{"formula": "AgZr6Te2", "sg": "P-62m, No. 189", "xc": "r2SCAN", "ratio of absorption cross-section to particle volume for a small sphere suspended in water at wavelengths of 400 to 700 nm [μm²/μm³]": 15, "ratio of absorption cross-section to particle volume for a small sphere suspended in water at wavelengths of 700 to 1350 nm [μm²/μm³]": 4.8}
{"formula": "LaCe3Ti4O12", "sg": "Pm", "xc": "r2SCAN+U", "average QTAIM atomic volume of La [Å^3]": 17.5, "average QTAIM atomic volume of Ce [Å^3]": 17.1, "average QTAIM atomic volume of Ti [Å^3]": 7.8, "average QTAIM atomic volume of O [Å^3]": 12.5}
{"formula": "OsNiBa2O6", "sg": "P-3m1, No. 164", "xc": "r2SCAN+U", "net spin moment [μB per atom]": 0.01, "expt.": "saturation moment per atom 0.071 μB (powder, 5 K, SQUID isothermal magnetization)"}
{"formula": "PbMgNa2", "sg": "P63/mmc, No. 194", "xc": "r2SCAN", "incompressibility [GPa]": 23}